{"compound": "Sn3Si7", "space_group": "I-4m2", "system": "at 1 GPa", "method": "DFT-PBEsol", "theoretical band gap [eV]": 0.0}
{"compound": "Ti2GaGe3", "space_group": "Amm2", "system": "+2.4% biaxial strain in the (001) plane, other dimensions held", "method": "HSEsol", "theoretical band gap [eV]": 0.0}
{"compound": "La2LuY3Bi6", "space_group": "C2/m, No. 12", "method": "DFT-HSE06", "theoretical band gap [eV]": 0.0}
{"compound": "CuZn2AlS4", "space_group": "I-42m, No. 121", "method": "AM05", "theoretical band gap [eV]": 1.8}
{"compound": "Ta", "space_group": "Im-3m", "system": "+2.25% shear strain between [110] and [001]", "method": "DFT-HSE06", "theoretical band gap [eV]": 0.0, "experimental value": "unstrained Ta (Im-3m): band gap 0 eV (a metal, no gap)"}
{"compound": "zinc silicate", "space_group": "I-42m, No. 121", "system": "+1% uniaxial strain along [001]", "method": "DFT-HSE06", "theoretical band gap [eV]": 4.6, "experimental value": "unstrained Zn2SiO4 (willemite, R-3): band gap 5.4 eV"}
{"compound": "Ni2GaSb", "space_group": "P-6m2, No. 187", "method": "DFT-HSE06", "theoretical band gap [eV]": 0.0}
{"compound": "Cd4SnSe5", "space_group": "Imm2, No. 44", "method": "DFT-HSE06", "theoretical band gap [eV]": 1.6}
{"compound": "Na2PbGeCl6", "space_group": "R3", "method": "r2SCAN+rVV10", "theoretical band gap [eV]": 3.6}
{"compound": "BaAl2Te4", "space_group": "Cccm, No. 66", "method": "DFT-HSE06", "theoretical band gap [eV]": 2.4}
{"compound": "MgCd3Te4", "space_group": "Pmm2, No. 25", "system": "+2.4% shear strain between [001] and [010]", "method": "rev-vdW-DF2", "theoretical band gap [eV]": 0.9}
{"compound": "CaFI", "space_group": "P4/nmm, No. 129", "method": "r2SCAN0", "theoretical band gap [eV]": 6.4}
{"compound": "FeBe3", "space_group": "P4/mmm, No. 123", "system": "+0.8% uniaxial strain along [110]", "method": "DFT-HSE06", "remark": "not the ground state; doubtful: it relaxed to a cell whose proportions differ from the given one's by over 8%", "theoretical band gap [eV]": 0.0}
{"compound": "KNbO3", "space_group": "Amm2", "method": "DFT-HSE06", "theoretical band gap [eV]": 3.4}
{"compound": "Cd5ZnSeS3Te2", "space_group": "Cm", "system": "-3% biaxial strain in the (010) plane", "method": "DFT-PBEsol", "theoretical band gap [eV]": 0.6}
{"compound": "TlHfS2Cl", "space_group": "P2_1/m, No. 11", "system": "-1.5% uniaxial strain along [010]", "method": "GW (G₀W₀@HSE06)", "theoretical band gap [eV]": 2.7}
{"compound": "In2Al2AsSb3", "space_group": "P-4m2, No. 115", "method": "DFT-r2SCAN", "theoretical band gap [eV]": 0.7}
{"compound": "NiPtF6", "space_group": "R-3, No. 148", "method": "DFT-HSE06", "theoretical band gap [eV]": 4.4}
{"compound": "NaMg2AlTe4", "space_group": "I-42m, No. 121", "method": "TASK", "theoretical band gap [eV]": 4.1}
{"compound": "Cd4SSe2Te", "space_group": "P-4m2, No. 115", "system": "at 4 GPa", "method": "DFT-HSE06", "theoretical band gap [eV]": 1.5}
{"compound": "Cu2ZnI4", "space_group": "I-42m, No. 121", "method": "WC", "theoretical band gap [eV]": 1.5, "experimental value": "Cu2ZnI4 (I-42m): band gap 3.1 eV (film, optical absorption)"}
{"compound": "BeZnSe2", "space_group": "I-42d, No. 122", "method": "PBEsol+D3(BJ)", "theoretical band gap [eV]": 2.4}
{"compound": "In2Al5As4Bi3", "space_group": "R3m, No. 160", "system": "+0.8% uniaxial strain along [1-100]", "method": "HISS", "theoretical band gap [eV]": 0.0}
{"compound": "RuRh3Al4", "space_group": "Pmmm", "method": "DFT-HSE06", "theoretical band gap [eV]": 0.0}